We ran DFT (LDA) on a sheet of NbS2 (two layers, turned 180°, S over S) and found that its average DOS within approximately ±0.2 eV of the Fermi level is 0.840 states/eV per atom and its adhesion energy between the two layers is 0.153 J m-2.
When WB₄ (tungsten tetraboride) in No. 71 is calculated with WC, the average DOS within approximately ±0.4 eV of the Fermi level is 0.103 states/eV per atom.
We ran rev-vdW-DF2 on a sheet of MoTe₂ (molybdenum ditelluride) (double layer, 180° relative rotation, Te facing a hollow of the other layer) and found that its electron affinity (EA) is 4.04 eV.
We ran DFT (LDA) on a sheet of ZrSeTe (bilayer, 180° twist, Se on top of Te) (remark: doubtful) and found that its work function is 5.12 eV.
When CoPt₂Ni intermetallic in No. 47 is calculated with DFT (r2SCAN), the average DOS within approximately ±0.4 eV of the Fermi level is 0.939 states/eV per atom, the near-EF spin polarization is -61.23 % and the largest local magnetic moment (spin contribution) is 2.163 μ_B.
We ran DFT (PBE) on a sheet of TiS₂ (titanium disulfide) (bilayer, one layer rotated by 180°, S directly above S) and found that its work function is 5.84 eV.
When SrZnF4 in P4/mmm is calculated with DFT (PBEsol), the mean atomic volume is 13.0 A^3/atom. In the lab, SrZnF4 (I41/a) shows a volume of 14.42 Å³/atom (diffraction).
We ran DFT (PBEsol) on FeMnPdNi intermetallic in No. 47 and found that its net magnetization is 1.76 Bohr magnetons per atom.
When a sheet of PtO₂ (platinum dioxide) (2L, θ = 180°, O aligned over a deeper O atom) is calculated with DFT (LDA), the electron affinity (EA) is 5.49 eV.
We ran PBE+D3(BJ) on a sheet of VS2 (two layers, turned 180°, S over S) and found that its average DOS within approximately ±0.2 eV of the Fermi level is 0.401 states/eV per atom, its near-EF spin polarization is -24.26 %, its largest local magnetic moment (spin contribution) is 0.805 μ_B and its adhesion energy between the two layers is 0.382 J m-2.
When TaNbN2 in P-6m2 is calculated with rSCAN, the average DOS within approximately ±0.4 eV of the Fermi level is 0.074 states/eV per atom.
We ran PET-OMAD-S (machine-learned potential) on Li2InAs in P4/mmm and found that its B0 is 41 GPa.
When ordered In₀.₅Al₀.₅Sb₀.₂₅As₀.₅P₀.₂₅ in No. 25 (2:2 superlattice) is calculated with DFT (PBE), the calculated density is 4.485 g/cm^3, the mean distance to the closest neighbouring atom is 2.540 Å, the a-axis lattice constant is 4.251 Å, the length of lattice vector b is 17.01 Å, the unit-cell parameter c is 6.004 Å and the average nearest-neighbor distance around Sb (CN = 4) is 2.719 Å.
We ran DFT (PBEsol) on PdRh intermetallic in No. 166 (2:2 superlattice) and found that its calculated density is 12.41 g/cm^3, its mean distance to the closest neighbouring atom is 2.664 Å, its a-axis lattice constant is 2.709 Å, its unit-cell parameter c is 26.45 Å, its average nearest-neighbor distance around Pd (CN = 12) is 2.724 Å and its average nearest-neighbor distance around Rh (CN = 12) is 2.688 Å.
We ran LDA (VWN) on a sheet of CoBr₂ (cobalt(II) bromide) (2L, parallel, top-layer Br over bottom-layer Co) and found that its largest local magnetic moment (spin contribution) is 2.405 μ_B.
When the indium gallium aluminum arsenide In₃GaAl₂As₆ in No. 115 is calculated with WC (remark: doubtful: it includes the strain energy of another functional's geometry), the ΔHf is -0.29 eV atom⁻¹.